Simulation summary

DFT (LDA) run on rhombohedral SnMgSSe(112̄0) [R3m], slab thickness = 3.9 Å finished: average distance from each atom to its closest neighbor = 2.480 Å, film thickness t from the outermost nuclear positions = 2.032 Å, minimum nearest-neighbour distance = 2.413 Å
hybrid DFT (HSE06) run on 3R-WS2 [R3m], sheet, 5 layers (remark: doubtful) finished: electron affinity χ = 3.69 eV
PBEsol+D3 run on trigonal Cd₆Se₅S [P31m] finished: formation enthalpy = -0.56 eV/atom
rSCAN run on MnP-type PtGe [Pnma], (100) surface, 8.7 Å film finished: mean density of states in a window of roughly ±0.2 eV centred on E_F = 0.412 states/eV per atom
RPBE run on andalusite (Al₂SiO₅), neutral Oᵢ center, 32-atom supercell, referenced to the pure elements (remark: doubtful: it includes the strain energy of another functional's geometry) finished: energy of formation = 2.52 eV
DFT-PBE run on Li3Zn2SbO6 [C2/m] finished: calculated largest E_g near the Fermi energy = 2.454 eV, calculated energy separation between the highest filled and lowest empty states = 2.454 eV
PBE+D3(BJ) run on monoclinic Bi₂Sb₂STe₅ [Pm] (remark: doubtful: the gap is so narrow that the bands may be inverted) finished: directionally averaged hole effective mass (harmonic mean) = 0.104 m_e
PET-OMat-S (machine-learned potential) run on monoclinic VNbTi₂Ta₄B₈ [C2/m] finished: bulk modulus B_0 = 223 GPa
r²SCAN+rVV10 run on WNbTe₃S, two-dimensional crystal (remark: doubtful: it includes the strain energy of another functional's geometry) finished: mixing energy relative to isostructural W₂Te₃S and Nb₂Te₃S sheets = 31.35 meV per atom
MACE-MPA-0 (machine-learned potential) run on Ag2Cr3Se6Te [P-62m] finished: mean atomic volume = 20.5 Å³ per atom
WC run on titanium (Ti), (101̄0) surface slab, thickness ≈ 11 Å, Ta substituted for the outermost Ti finished: calculated energy gap = 0.00 eV
DFT-PBE run on rhombohedral CuAl(112̄0) [R3̄m], slab thickness = 8.3 Å finished: mean density of states in a window of roughly ±0.2 eV centred on E_F = 0.435 states/eV per atom
PW91 run on hexagonal hafnium monosilicide (HfSi) [P6₃/mmc], (101̄0) facet, slab thickness = 15.9 Å finished: mean density of states in a window of roughly ±0.2 eV centred on E_F = 0.264 states/eV per atom
DFT-PBE run on CdHgS2 [P-4m2], neutral Hg-on-S antisite, 32-atom cell, from the pure elements (remark: doubtful: it includes the strain energy of another functional's geometry) finished: energy of formation = 2.81 eV
PET-MAD-S 1.6 (machine-learned potential) run on cubic strontium difluoride(111), slab thickness = 10.2 Å finished: surface energy σ = 0.44 J/m^2; vs experiment: surface energy = 0.42 J/m² (single crystal, (111) face, cleavage)
DFT (r2SCAN) run on rhombohedral yttrium sesquioxide (Y₂O₃) [R3̄c], neutral Hᵢ center, Y-rich environment, 30 atoms per supercell finished: energy of formation = 2.36 eV
DFT-PBEsol run on HfIr3 [Pm-3m], (111) surface, 9.1 Å film finished: surface energy σ = 2.81 J/m^2
DFT-PBEsol run on GeSnO4 [Cmmm], (010) surface, 13.1 Å film finished: electron affinity χ = 6.50 eV
PW91 run on zinc-blende mercury(II) telluride(110), slab thickness = 11.5 Å finished: E_vac − E_VBM = 4.77 eV; vs experiment: HgTe (F-43m): ionisation energy = 5.5 eV (photoelectric threshold)
DFT (LDA) run on trigonal GaAuTe₂(112̄0) [P3m1], slab thickness = 4.4 Å finished: E_vac − E_VBM = 5.54 eV
PBE+D3 run on barium tin tetrafluoride (BaSnF₄), two-dimensional crystal finished: E_vac − E_VBM = 5.44 eV
DFT-PBE run on Nb2BP [P63/mmc], (11-20) surface, 8.4 Å film finished: average distance from each atom to its closest neighbor = 2.289 Å, film thickness t from the outermost nuclear positions = 6.888 Å, minimum nearest-neighbour distance = 2.180 Å
DFT-PBE run on tetragonal Fe₂BaS₄(100) [I4/m], slab thickness = 7.3 Å (remark: doubtful) finished: E_vac − E_F = 4.50 eV
DFT-PBEsol run on monoclinic H₁₂CrN₄Cl₂I [C2/m], Se_Cl center, 1-in-4 replacement finished: total magnetization of the cell = 5 μ_B, largest atomic spin magnetic moment = 2.839 μ_B
DFT (r2SCAN) run on orthorhombic AlInPAs [Pmm2] finished: a-axis lattice constant = 4.070 Å, unit-cell parameter b = 4.097 Å, c-axis lattice parameter = 5.793 Å
PBE+D3(BJ) run on monoclinic lithium tellurite (Li₂TeO₃) [C2/c], two-dimensional crystal, 2-layer slab finished: calculated energy gap = 3.31 eV
DFT-PBEsol run on inverse Heusler Mn2RuSi [F-43m], neutral Mn vacancy (next to 4 Mn and 4 Si), 32-atom cell, from the pure elements (remark: doubtful) finished: energy of formation = 1.77 eV
HSE06@PBE run on MgZn2O3 [Cm], neutral O interstitial, 36-atom cell finished: calculated largest E_g near the Fermi energy = 3.416 eV, calculated energy separation between the highest filled and lowest empty states = 3.416 eV; vs experiment: MgZn2O3 (alloy, P63mc): band gap = 3.99 eV (film, optical transmission)
DFT-PBEsol run on PtNiGe2 [P21/m], (010) surface, 5.4 Å film finished: average distance from each atom to its closest neighbor = 2.357 Å, film thickness t from the outermost nuclear positions = 3.568 Å, minimum nearest-neighbour distance = 2.298 Å
DFT-PBE run on gamma-lithium iron dioxide(001), slab thickness = 6.3 Å (remark: not the ground state) finished: E_vac − E_F = 4.63 eV
DFT-PBEsol run on trigonal tritin tetranitride (Sn₃N₄) [P31c], neutral Va_N center (site 2 of 4), 28-atom supercell finished: mean outward displacement of first-shell atoms from the defect site = -0.108 Å, maximum atomic displacement in the host lattice = 0.114 Å
DFT-PBEsol run on tetragonal Ni₂BaAsP(100) [I4mm], slab thickness = 5.9 Å finished: mean density of states in a window of roughly ±0.2 eV centred on E_F = 0.642 states/eV per atom